First-principles data

monoclinic SbAsF$_6$ (Pm, no. 6), strained +3.6% in shear between [100] and [010]; PET-MAD-S 1.6+D3(BJ) (machine-learned potential) (remark: doubtful: it relaxed to a cell whose proportions differ from the given one's by over 8%); E$_{strain}$: 0.502 meV per atom; shearing stress (τ): 0.269 GPa
tetragonal CsKMgSe$_2$ (P-4m2, no. 115), 3 GPa; DFT (r2SCAN); length of lattice vector a: 4.694 angstrom; length of lattice vector c: 7.071 angstrom; ρ$_{calc}$: 3.775 g/cc; mean distance to the closest neighbouring atom: 2.906 angstrom; shortest bond length from K to its first coordination sphere: 3.274 angstrom; maximum first-shell K–neighbour separation r$_{max}$: 3.319 angstrom
2H-gallium monoarsenide, uniaxially strained by +1.2% along [11-20]; DFT-PBE (remark: doubtful: the gap is so narrow that the bands may be crossed or inverted); computed lowest direct band-gap energy E$_{dir}$: 0.071 eV [measured: unstrained GaAs (zincblende, F-43m): band gap = 1.42 eV (297 K, earlier measurement quoted from literature)]
tetragonal YSc$_2$GaN$_4$ (I4/mmm, no. 139); MACE-MPA-0 (machine-learned potential) (remark: without LO-TO splitting); highest phonon wavenumber at q = 0 (without LO–TO splitting): 505 cm-1
zircon (ZrSiO$_4$); DFT-PBE; atomic volume: 11.2 Å³ per atom [measured: volume = 10.94 Å³/atom (diffraction)]
AuCuSn2 (Pmma); DFT-PBE; maximum first-shell Au–neighbour separation r$_{max}$: 2.955 angstrom
NaTiNBr (R3m), +3% biaxial strain in the (0001) plane; DFT-PBEsol; computed energy band gap: 0.00 eV
CsCl-type MgAu, (111) biaxial strain, ε = +3%; EAM (force field) (remark: without LO-TO splitting); highest phonon wavenumber at q = 0 (without LO–TO splitting): 268 cm-1
LaCo4B (P6/mmm); DFT-PBE; enthalpy of formation: -0.21 eV/atom
B2 YZn (Pm-3m, no. 221); DFT-PBEsol; D(E) averaged from about 0.2 eV below to about 0.2 eV above E$_F$: 1.161 states/eV per atom; mean Fermi velocity ⟨v$_F$⟩: 2.862 10⁵ m/s; G$_H$: 34.41 GPa; Young's modulus (Voigt–Reuss–Hill average): 87.91 GPa; elastic stiffness constant C$_{11}$: 94.86 GPa; elastic stiffness constant C$_{12}$: 51.28 GPa [measured: C11 = 94 GPa, C12 = 46.5 GPa (single crystal, single-crystal measurement)]
tetragonal Hg$_2$ZnS$_2$Se (I-4m2, no. 119); DFT-PBEsol; atomic volume: 24.3 Å³ per atom
beta-gallium sesquioxide (C2/m, no. 12), (100) biaxial strain, ε = +1%; PET-OMat-S (machine-learned potential); E$_{strain}$: 1.535 meV per atom; mean in-plane stress (negative in compression): 2.171 GPa